Calculated properties

FeBi2F8 (C2/m), +1.5% biaxial strain in the (001) plane, other dimensions held by DFT (PBEsol) → magnetic moment 0.4 Bohr magnetons per atom
orthorhombic ordered CdS0.25Se0.5Te0.25 (Amm2), P = 2 GPa by HSE06 hybrid DFT → computed smallest direct gap 1.126 eV
rhombohedral W4Mo3 (R-3m), biaxially strained by -1.2% in the (0001) plane by HSE06 hybrid DFT → computed electronic band gap 0.0 eV
TlInAl2Po4 (P4/nbm) by rSCAN (remark: doubtful: it includes the strain energy of another functional's geometry) → heat of formation -0.3 eV atom⁻¹
MgSnN2 (R-3m) by SevenNet-0 (machine-learned potential) → elastic stiffness c44 29.89 GPa, Poisson's ratio (Voigt–Reuss–Hill average) 0.390, aggregate compressional wave velocity V_P 6.416 km/s, transverse elastic wave velocity in the polycrystal 2.729 km/s, θ_D from elastic constants 404.3 K
C8H12N4 (P-1), +1.2% uniaxial strain along [001] by r2SCAN+D3(BJ) → average volume per atom 9 Å³/atom; vs lab value: unstrained C8H12N4 (P-1): volume = 9.86 Å³/atom (183 K, diffraction)
TaIr3Al2 (P4/mmm), at 20 GPa by HSE06 hybrid DFT → computed electronic band gap 0.0 eV
cubic TaTi2 (Fd-3m) by BLYP → computed electronic band gap 0.0 eV
cubic LaCu3O4 (Pm-3n) by MACE-MPA-0 (machine-learned potential) → aggregate compressional wave velocity V_P 5.778 km/s, transverse elastic wave velocity in the polycrystal 2.817 km/s, θ_D from elastic constants 409.0 K
orthorhombic RhAgPtNiAl4 (Pmmm) by HSE12s → computed electronic band gap 0.0 eV
NbCrPt6 (P-6m2) by HSE06 hybrid DFT → heat of formation -0.6 eV atom⁻¹
GaLuO3 (R3m) by DFT (PBEsol) → effective mass of electrons 0.24 m₀
RhNiPd4 (Amm2) by r2SCAN meta-GGA → ρ 11.31 g/cc, mean nearest-neighbour (NN) spacing 2.673 Å, unit-cell edge length a 4.486 Å, unit-cell parameter b 2.734 Å, cell length c 14.06 Å, average Rh-site bond length (12 nearest neighbors) 2.745 Å
PdNi3B2 (Fmm2), +1% uniaxial strain along [100] by DFT (PBEsol) → computed electronic band gap 0.0 eV
CaTeO3 (P21/c) by DFT (PBEsol) → average volume per atom 15 Å³/atom; vs lab value: CaTeO3 (P-1): volume = 16.44 Å³/atom (250 K, diffraction)
orthorhombic MnAl2Ge (Cmcm), ferromagnetic (100) planes stacked antiferromagnetically by PBEsol+SOC (remark: doubtful: the average over energy may be far from the value at the Fermi level itself, and can even change the other way) → N(E) within ~0.4 eV of E_F 0.399 states/eV per atom